L10 CuNi in P4/mmm, No. 123, -0.5% uniaxial strain along [110]; PBEsol (remark: doubtful); density of states within about 0.2 eV of the Fermi level 1.136 states/eV per atom
HgCu<sub>2</sub>SiTe<sub>4</sub> in C2, No. 5; PBEsol; volume 27.5 Å³ per atom
3R-MoSSe in R3m, -2% biaxial strain in the (0001) plane; GFN1-xTB (tight binding) (remark: doubtful: it relaxed to a cell whose proportions differ from the given one's by over 8%); theoretical smallest direct gap 1.534 eV
NiPtSi<sub>2</sub> in Pmn2<sub>1</sub>, No. 31, -1% uniaxial strain along [100]; PBEsol; density of states within about 0.2 eV of the Fermi level 0.289 states/eV per atom; energy relative to the unstrained cell 0.588 meV/atom; uniaxial stress, positive in tension -1.270 GPa
Ni<sub>2</sub>CuFe<sub>4</sub> in R-3m, No. 166; PBE; theoretical band gap 0.00 eV
Ge<sub>2</sub>Si in Imm2, No. 44, at 2 GPa; PBE; theoretical smallest direct gap 0.984 eV
TiSrO<sub>3</sub> in R3m, No. 160, +2.25% biaxial strain in the (11-20) plane; rev-vdW-DF2 (remark: doubtful: the cells may differ in a second way, such as a distortion that only some of them made, so their differences needn't come from the stated change); theoretical band gap 2.03 eV [experiment: unstrained TiSrO3 (Pm-3m): band gap = 3.2 eV (powder, photoelectrochemical photocurrent spectrum)]
PbCdAg<sub>2</sub> in F-43m, No. 216; PBE+D3(BJ); volume 21.2 Å³ per atom